DFT results

Calculations on C4H4CdN10 [Pbcn, #60] with HSE06 hybrid DFT yield a calculated direct band gap of 1.76 eV and a bandgap calculated with spin–orbit coupling (SOC) of 1.76 eV.
With HSE06 hybrid DFT, we obtain for C6H8Cl2N2Pd [P2/c, #13] a calculated direct band gap of 3.10 eV and a bandgap calculated with spin–orbit coupling (SOC) of 2.99 eV.
Calculations on lithium iron iodide (LiFeI4) [P-42c, #112] with HSE06 hybrid DFT yield a calculated direct band gap of 2.27 eV and a bandgap calculated with spin–orbit coupling (SOC) of 2.05 eV.
Calculations on Cu2SiS3 [Cmc21, #36] with HSE06 hybrid DFT yield a calculated direct band gap of 2.63 eV and a bandgap calculated with spin–orbit coupling (SOC) of 2.37 eV. In the lab, Cu2SiS3 (Cc) shows a band gap of 2.56 eV (powder).